Computed values

DFT-PBE predicts that the (110) surface plane of orthorhombic Ta2O5 (tantala) in Cmmm (t_film = 11.0 Å) has an ionization energy of 6.46 eV.

DFT-PBE gives rhombohedral ordered CdS0.2Se0.8(11-20) in R3m (t_film = 8.7 Å) an ionization energy of 5.78 eV.

DFT (LDA) predicts that the (010) surface of Al2GeSiO7 in Cm (11.8 Å film) has an ionization energy of 7.25 eV.

optB88-vdW gives the (11-20) surface of delafossite CuGaO2 in R-3m (5.9 Å film) an ionization energy of 5.03 eV.

PW91 predicts that the (010) surface of SnGe2SeTe2 in Cm (8.5 Å film) has an ionization energy of 4.73 eV.

DFT-PBEsol predicts that orthorhombic Al3Ga2P2As3(100) in Imm2 (t_film = 5.9 Å) has an ionization energy of 5.26 eV.

DFT (LDA) predicts that a freestanding sheet of GaS (gallium(II) sulfide) has an ionization energy of 6.30 eV.

DFT (r2SCAN) gives a freestanding sheet of ordered BiBr2.5Cl0.5 (remark: doubtful) an ionization energy of 7.62 eV.

PBE+D3(BJ) gives the (010) surface of GaAl2P3 in Cc (5.8 Å film) an ionization energy of 5.59 eV.

In the lab, SnS (Pnma) shows an ionisation energy of 4.71 eV (single crystal, 300 K, XPS). WC predicts that the (110) surface of SnS in Pnma (9.4 Å film) (remark: doubtful) has an ionization energy of 4.92 eV.

DFT-PBE predicts that the (11-20) surface of CaHCl in P63/mmc (3.8 Å film) has an ionization energy of 5.60 eV.

DFT-PBE gives the (010) surface of Au2O3 in Fdd2 (6.4 Å film) an ionization energy of 6.56 eV.

HSE06@PBE gives the (11-20) surface plane of rhombohedral Ca2NCl (calcium nitride chloride) in R-3m (t_film = 10.9 Å) an ionization energy of 3.65 eV.

DFT-PBE gives Al substituting for Cr in a sheet of GeCrTe3 (1 in 6) an ionization energy of 5.06 eV.

DFT-PBE gives the (110) surface of zinc-blende TiC in F-43m (8.3 Å film) an ionization energy of 3.03 eV.

DFT (LDA) gives tetragonal PWO(001) (t_film = 8.7 Å) an ionization energy of 6.96 eV.

HSE06@PBE predicts that rhombohedral AlGaAsSb(11-20) in R3m (t_film = 8.4 Å) has an ionization energy of 5.18 eV.

DFT (LDA) gives the (11-20) surface of Si2CGe in P3m1 (6.9 Å film) an ionization energy of 4.53 eV.

DFT-PBE gives orthorhombic lead calcium oxide PbCaO2(100) in Pmma (t_film = 7.4 Å) an ionization energy of 3.24 eV.

HSE06@PBE gives monoclinic magnesium zinc oxide Mg2ZnO3(010) in C2/m (t_film = 9.1 Å) an ionization energy of 6.53 eV.

DFT-PBEsol predicts that the (010) surface of GeSiO4 in P21/c (8.6 Å film) has an ionization energy of 8.45 eV.

In the lab, the (001) surface of TiO2 (P42/mnm) shows an ionisation energy of 7.36 eV (single crystal, (001) face, photoelectron spectroscopy). DFT-PBE gives rutile titanium dioxide(001) (t_film = 7.4 Å) an ionization energy of 5.69 eV.

TPSS gives a freestanding sheet of ordered SnS0.5Se1.5 (remark: doubtful) an ionization energy of 6.25 eV.

PBE+D3 predicts that the (11-20) surface of GaAl2Sb3 in P3m1 (6.6 Å film) has an ionization energy of 4.79 eV.